Simulation summary

formula & symmetry & case & method & remark & result & measured \\
\hline
Cu1 F4 Pt1 & P1̄ & - & r2SCAN+U & - & net magnetization 0.1 Bohr magnetons per atom & - \\
tetragonal PbTeO₃ & - & temperature: 300 & Boltzmann equation in PET-MAD, on a structure that the potential relaxed and DFT didn't & - & proportion of lattice thermal conductivity due to interband phonon tunnelling at 300 K (Boltzmann transport, machine-learned interatomic potential) 46.63 %; four-phonon scattering rate normalized to the total rate for heat-carrying phonons at 300 K (BTE with MLP force constants) 18.8 %; Λ at κ_cum/κL = 0.5 (MLP-based phonon BTE, 300 K) 4.1 nm; a-axis lattice thermal conductivity at 300 K (BTE, machine-learned potential) 0.65 W/m-K; phononic thermal conductivity κph parallel to the crystallographic b axis at 300 K from the BTE with a machine learning potential (MLP) 0.65 W/m-K; lattice thermal conductivity along the c axis at 300 K (BTE, MLIP) 0.66 W/m-K & - \\
SbSe & P21/m & temperature: 600, bands: hse06, carriers: electrons, doping: 19 & AMSET without the carriers' screening of phonons (r2SCAN's bands fitted to HSE06's, with spin-orbit coupling) & - & AMSET-calculated electron mobility μe at 600 K 52 cm² V⁻¹ s⁻¹; electron mobility μe at 600 K along the second-highest-mobility axis (AMSET) 12 cm² V⁻¹ s⁻¹; relative contribution of polar optical phonons to electron scattering in the pure crystal at 600 K 93 %; 1/τ_POP (electrons, pure crystal, 600 K) 115.7 per ps; AMSET-calculated mobility at 600 K for an electron concentration of 10¹⁹ cm⁻³ 44 cm² V⁻¹ s⁻¹; electrical conductivity at an electron concentration of 10¹⁹ cm⁻³ and 600 K (AMSET) 70 S/cm & - \\
Fe1 Gd1 Ni1 & Imma & - & DFT (r2SCAN) & - & maximum magnetic moment on an individual atom 7.40 μ_B; saturation magnetization 1.18 T; modulus of the electron spin polarization P(EF) 68 %; energy gain of the FM state over the most stable alternative spin configuration -103 meV per magnetic atom & - \\
LuGaO3 & P63cm & - & hybrid DFT (HSE06) & - & calculated smallest direct gap 4.64 eV; calculated band gap with SOC 4.60 eV & - \\
Mg1 S4 Sb2 & R3̄m & - & hybrid DFT (HSE06) & - & calculated band gap 1.3 eV & - \\
NaCu3Hf2O6 & P63/mcm & - & r2SCAN+U & - & volume 14 Å³ per atom & - \\
Ru4 Sc1 Zr3 & Im3̄m & - & DFT (PBEsol) & - & phonon-limited electrical resistivity at 300 K in the lowest-resistivity direction 4.15 μΩ cm; ratio of the largest to the smallest principal resistivity 1.00; electron-phonon resistivity at 77 K in the Ziman approximation 0.55 μΩ cm; phonon-limited TCR at 300 K 0.371 % per K; τ_Drude(300 K) 40.5 fs; ħω_p (PBEsol) 5.40 eV & - \\
Sr4TiNb3O12 & P4/mmm & - & DFT (r2SCAN) & - & volume 13 Å³ per atom & - \\
In1 Li1 Te2 & Pmc2₁ & gap: G0W0, wavelength: 589, thickness: 500 & r2SCAN+rVV10 with independent particles and G0W0's gap, at long wavelengths & - & long-wavelength refractive index (IPA) 2.47; long-wavelength birefringence in the independent-particle approximation 0.006 & - \\
Li1 Se1 Tl1 & P3m1 & - & r2SCAN+rVV10 & - & modulus of rigidity 8 GPa; Young modulus 20 GPa & - \\
Bi1 S2 Ta1 & P6₃/mmc & - & r2SCAN+rVV10, for the best-conducting or the mean polarisation & above a zero of ε1 at 2.47 eV that is too damped to count & lowest plasmon energy (best-conducting or mean polarization) 19.96 eV & - \\
B1 P1 & P6₃mc & temperature: 300 & DFT (r2SCAN) & - & largest eigenvalue of κ_lat (r2SCAN, phonon BTE, T = 300 K) 388.99 W/m-K; isotropic average of the lattice thermal conductivity tensor at 300 K without isotopic disorder (phonon Boltzmann equation, r2SCAN meta-GGA) 389.82 W/m-K; Γ_4ph/Γ_total of heat-carrying phonons at 300 K (r2SCAN, BTE) 1.7 %; MFP below which phonons contribute 50% of κ_lat at 300 K (r²SCAN, BTE) 597.4 nm; r2SCAN-BTE κl ∥ a at 300 K 388.99 W/m-K; κph(300 K) parallel to b from the Peierls–Boltzmann equation at the r²SCAN level 388.99 W/m-K & B1 P1 (F-43m): thermal conductivity = 350 W/(m K) (300 K) \\
In1 N1 O1 Zn1 & Pca2₁ & - & r2SCAN+rVV10 & - & ρ_calc 6.44 g cm⁻³; signed distance to the hull of all other phases (positive above) 33 meV/atom; cohesive energy (E_coh) 3.87 eV/atom & - \\
CuZnVO4(OH) & P212121 & - & DFT (r2SCAN) & - & modulus of rigidity 35.4 GPa; Young modulus 86.8 GPa & - \\
In1 Sb2 & P3̄m1 & (112̄0) face & DFT (r2SCAN) & perhaps lowered by a distortion & surface energy γ 0.3 J/m² & - \\
H3 Li2 Pd2 & Cmmm & (311) face & DFT (r2SCAN) & - & electron work function 4.0 eV & - \\
Ba1 Pd1 & P6₃/mmc & - & DFT (r2SCAN) & - & B0 41 GPa & - \\
NiO2 & C2/m & gap: HSE06, wavelength: 365, period: 100, width: 30, height: 200 & Meep, on r2SCAN with the gap of HSE06 & - & wire grid polarizer contrast ratio at 365 nm 63.6 dB; wire-grid transmittance T at λ = 365 nm 52 % & - \\
Cd1 In2 S4 & P4̄2m & - & DFT (r2SCAN) & - & ρ_calc 4.28 g cm⁻³; cohesive energy (E_coh) 3.30 eV/atom & Cd1 In2 S4 (Fd-3m): density = 5 g/cm³ \\
Ni1 Pt1 S2 & Pmna & - & r2SCANh & - & volume 17 Å³ per atom & - \\
B1 Be7 Li2 Pd2 & R3m & - & DFT (r2SCAN) & - & modulus of rigidity 111 GPa; Young modulus 260 GPa & - \\
Ge13 S3 Te10 & R3 & temperature: 300 & Boltzmann equation in r2SCAN+rVV10 & - & mean κ_lat at T = 300 K obtained by solving the phonon Boltzmann equation with r2SCAN force constants 1.44 W/m-K; lattice thermal conductivity along the least conductive direction at 300 K (BTE, r2SCAN) 0.86 W/m-K; κL,max/κL,min at 300 K (r2SCAN, BTE) 2.01; mean phonon Γ/ω at 300 K (r2SCAN BTE) 2.79 % & - \\
Hf1 O4 Se1 & Pnma & - & DFT (r2SCAN) & - & optical permittivity ε_opt 3.65 & - \\
Ba1 Sn3 & P6₃/mmc & - & DFT (r2SCAN) & - & formation energy from the elements -0.5 eV/atom & formation enthalpy = -46.5 kcal/mol (298 K) \\
Hf1 O4 Ti1 & I4₁/amd & (100) face & DFT (r2SCAN) & - & surface energy γ 0.9 J/m² & - \\
Ba2 Hf1 O6 Ta1 & Fm3̄m & - & DFT (r2SCAN) & - & formation energy from the elements -3.4 eV/atom & - \\
Cs3 Cu1 Po1 Si1 Te3 & P2₁2₁2₁ & - & hybrid DFT (HSE06) & - & formation energy from the elements -0.7 eV/atom & - \\
Bi3 In4 & I4̄3d & (211) face & r2SCAN+rVV10 & - & surface energy γ 0.5 J/m² & - \\
Cl2 H1 P5 Pt5 S5 & Cc & gap: HSE06, wavelength: 248, period: 100, width: 30, height: 180 & r2SCAN with the gap of HSE06, with independent particles & - & optical constant n of the film at a wavelength of 248 nm 2.78; extinction coefficient κ of the film at a wavelength of 248 nm 1.64 & - \\
Ge2 H6 Hg1 P6 Si20 & R3̄ & - & DFT (r2SCAN) & - & ρ_calc 2.40 g cm⁻³; signed distance to the hull of all other phases (positive above) 45 meV/atom; cohesive energy (E_coh) 3.90 eV/atom & - \\
wurtzite CdO & - & - & DFT (r2SCAN) & - & volume 16 Å³ per atom & CdO (Fm-3m): volume = 12.94 Å³/atom (diffraction) \\